Simulation summary

According to r2SCAN, GeSi2O6 [C2/c] has an atomic volume of 11 Å^3/atom.
According to LDA (VWN), CdCl2-type cobalt chloride [R3̄m] (+1.6% uniaxial strain along [11-20]) has a total magnetic moment per atom of 1.0 μ_B/atom.
According to PBE, Cr2Tl [I4/mmm] (+1% uniaxial strain along [001]) (remark: without LO-TO splitting) has a highest Γ-point phonon frequency of 327 cm-1.
According to PBE+D3(BJ), magnesium zirconate (MgZrO₃) [P4mm] has a mass density of 3.812 g/cm³, a mean distance to the closest neighbouring atom of 2.010 angstrom, an a of 3.898 angstrom, a c lattice constant of 4.688 angstrom and an avg. NN distance at the Zr site (5 neighbors) of 2.035 angstrom.
According to r2SCAN, ordered Hf₀.₇₅Zr₀.₂₅S₂ [P2/m] has a harmonic average of the effective mass of holes over crystal directions of 0.659 mₑ.
At the PBE level, CuNi4GaSe8 [F-43m] (+1.5% biaxial strain in the (110) plane) shows a density of electronic states g(E) within roughly 0.4 eV on either side of the Fermi level of 0.592 states/eV per atom.
At the SCAN level, a sheet of Si1 Te1 Ti1 (on the lattice of ZrSiTe) shows a calculated band gap of 0.0 eV.
According to PBEsol, the barium iron cobalt arsenide BaFeCoAs₂ [I4̄m2] (+2% biaxial strain in the (001) plane) has a density of electronic states g(E) within roughly 0.2 eV on either side of the Fermi level of 0.643 states/eV per atom.
According to r2SCAN, the titanium palladium aluminum arsenide TiPdAlAs [Pmn2₁] (+1.6% uniaxial strain along [010]) has a density of electronic states g(E) within roughly 0.2 eV on either side of the Fermi level of 0.555 states/eV per atom.
At the GFN1-xTB (tight binding) level, CuPt-ordered GaP₀.₅As₀.₅ [R3m] shows an atomic volume of 23 Å^3/atom.
At the PBE+D3(BJ) level, wurtzite gallium nitride (-3% biaxial strain in the (11-20) plane) shows an atomic volume of 11 Å^3/atom. Measurements on unstrained GaN (P63mc) find a volume of 11.52 Å³/atom (diffraction).
According to EAM (force field), Fe₃Co₂Pt₇ intermetallic [P4̄m2] has a C44 of 95.38 GPa, a Hill-averaged Poisson ratio of 0.371, a polycrystalline P-wave velocity of 4.389 km/s, a polycrystalline shear wave velocity of 1.985 km/s and a Debye temperature Θ_D from the average sound velocity of 281.8 K.
At the PBEsol level, the ytterbium carbide YbC₆ [P6₃/mmc] (-2.25% biaxial strain in the (0001) plane) (remark: doubtful) shows an atomic volume of 10 Å^3/atom.
According to GW (G0W0@PBE), ScCu2GaO4 [P-3m1] (-0.8% uniaxial strain along [0001]) has a calculated smallest valence-to-conduction band gap at the same k-point of 2.849 eV.
According to PET-OMat-S (machine-learned potential), Cd6 S3 Se2 Te1 [Cm] (+0.5% uniaxial strain along [100]) has an atomic volume of 29 Å^3/atom.
At the PBE level, Fe1 H1 Se2 [P1̄] shows a density of electronic states g(E) within roughly 0.4 eV on either side of the Fermi level of 0.777 states/eV per atom and a largest local magnetic moment (spin contribution) of 1.075 μ_B.
At the PBEsol level, CoCuAl intermetallic [Imma] (at 12 GPa) shows a total magnetic moment per atom of 0.3 μ_B/atom.
According to LDA, ordered Al₀.₂₅Ga₀.₇₅N [P4̄3m] (on the lattice of Sc3AlN4) (remark: doubtful) has a direction-averaged optical dielectric constant of 6.904 and a long-wavelength index of refraction (isotropic average) of 2.627.
According to PBEsol, hexagonal tungsten trioxide [P6/mmm] (-3% biaxial strain in the (10-10) plane) has a c lattice constant of 3.694 angstrom, a mass density of 6.724 g/cm³, a mean distance to the closest neighbouring atom of 1.870 angstrom, a shortest O–X distance (X in the first shell) of 1.847 angstrom, a distance from oxygen to the furthest atom in its first coordination sphere of 1.909 angstrom and a lattice strain perpendicular to the (101̄0) planes of 0.997 %. Measurements on unstrained WO3 (P21/c) find a density of 7.27 g/cm³ (X-ray density). Measurements on unstrained WO3 (P6/mmm) find a = 7.298, c = 3.899 Å (diffraction).
According to AM05, Cu4SbAs [P4mm] (+2% uniaxial strain along [100]) has a density of electronic states g(E) within roughly 0.2 eV on either side of the Fermi level of 0.307 states/eV per atom.
At the PBE level, W2ZrSi2 [I4/mmm] (on the lattice of Co2ZrSi2) shows a density of electronic states g(E) within roughly 0.2 eV on either side of the Fermi level of 0.737 states/eV per atom.
According to PW91, FeCo2 [P-3m1] has a density of electronic states g(E) within roughly 0.2 eV on either side of the Fermi level of 0.984 states/eV per atom, a mean magnitude of the group velocity on the Fermi surface of 3.118 10⁵ m/s, an electron spin polarization in an energy window around E_F of -62.22 % and a largest local magnetic moment (spin contribution) of 2.481 μ_B.
According to PBE, Co16 Ge6 Pr6 Si1 [Fm3̄m] has an atomic volume of 15 Å^3/atom.
At the PBE+D3 level, a sheet of germanium carbide (GeC) (+1.6% uniaxial strain along a shortest lattice vector, other dimensions held) shows a lowest zone-center optical phonon frequency (negative if imaginary) of 299.1 cm-1.
At the PBEsol level, ordered Cd₀.₅Zn₀.₅S₀.₅Se₀.₅ [R3m] shows an atomic volume of 23 Å^3/atom.
According to PBEsol, a sheet of Pt1 S1 Se5 Sn2 has a calculated smallest valence-to-conduction band gap at the same k-point of 1.170 eV.
According to rev-vdW-DF2, WMo3Se4Te4 [Pm] (+2.25% biaxial strain in the (001) plane) has an atomic volume of 24 Å^3/atom.
According to GW (G0W0@PBE), the indium gallium aluminum nitride In₂GaAl₃N₆ [P3m1] (at 10 GPa) has a calculated smallest valence-to-conduction band gap at the same k-point of 2.174 eV.
At the r²SCAN+rVV10 level, the calcium scandium vanadium oxide Ca₂ScVO₆ [I4/m] shows an atomic volume of 11 Å^3/atom.
At the PET-MAD-S 1.6 (machine-learned potential) level, molybdenum phosphide (MoP) [P6̄m2] (at 2.5 GPa) shows an atomic volume of 14 Å^3/atom. In experiments on MoP (P-6m2) at ambient pressure, the volume is 14.35 Å³/atom (diffraction).
At the r2SCAN level, a sheet of ordered GaTe₀.₅Se₀.₅ (-1% uniaxial strain in its plane, at right angles to a shortest lattice vector) (remark: doubtful) shows an E_vac − E_VBM of 5.6 eV.
According to GFN1-xTB (tight binding), InGaN2 [P3m1] (+2% biaxial strain in the (10-10) plane, other dimensions held) has a lowest zone-center optical phonon frequency (negative if imaginary) of 80.93 cm-1.